crystal & symmetry & system & expt. & functional & result \\
\hline
MoNi$_{8}$ & I4/mmm & - & - & PBEsol & density of states within about 0.2 eV of the Fermi level 1.255 states/eV per atom \\
chalcopyrite AgGaSe$_{2}$ & - & +2.25% [001]/[110] shear strain & unstrained AgGaSe2 (chalcopyrite, I-42d): band gap 1.8 eV (298 K) & r²SCAN50 & theoretical smallest direct gap 3.875 eV; median energy of the optical transitions 8.470 eV \\
TiNb$_{3}$CN$_{3}$ & P3m1 & uniaxial strain ε = -1.2% along [11$\bar{2}$0] & - & vdW-DF3-opt2 & density of states within about 0.2 eV of the Fermi level 0.430 states/eV per atom \\
Cd$_{4}$LaZn & Pmma & - & - & PET-OMAD-S (machine-learned potential) & shear modulus (Hill average) 24.93 GPa; Young's modulus (Hill average) 65.76 GPa; Poisson's ratio (Hill average) 0.319; longitudinal speed of sound in a polycrystal 3.409 km/s; transverse speed of sound in a polycrystal 1.758 km/s; elastic Debye temperature 207.8 K \\
FeGa2Al6 & P-62m & spins up-up-down & - & r2SCAN & theoretical band gap 0.0 eV \\
Zr$_{2}$Pt$_{6}$B & Fm$\bar{3}$m & - & - & r2SCAN & volume 16 Å³ per atom \\
UPdPt$_{4}$ & F$\bar{4}$3m & - & - & PBEsol & volume 17 Å³ per atom \\
In$_{3}$GaV$_{4}$O$_{16}$ & C2 & - & - & HSE06 & theoretical smallest direct gap 3.122 eV \\
Ag$_{2}$Cu$_{4}$Pd$_{3}$Sn$_{3}$ & P3m1 & lattice fixed to that of Ag$_{2}$Cu$_{4}$Ni$_{3}$Sn$_{3}$ & - & PBEsol & density of states within about 0.4 eV of the Fermi level 0.291 states/eV per atom \\
H3GaNF3 & Aem2 & +0.75% biaxial strain in the (010) plane & unstrained H3GaNF3 (Aem2): volume 9.14 Å³/atom (diffraction) & WC & volume 9 Å³ per atom \\
VBr$_{2}$I & Ama2 & ↑↑↓↓ & - & vdW-DF2 & largest spin moment on one atom 1.846 μB; energy relative to the parallel start 25.41 meV per V atom \\
TaWCo$_{6}$ & Pmm2 & (001) biaxial strain, ε = -2% & - & PET-OMat-S (machine-learned potential) & energy relative to the unstrained cell 13.12 meV/atom; mean in-plane stress, positive in tension -9.010 GPa \\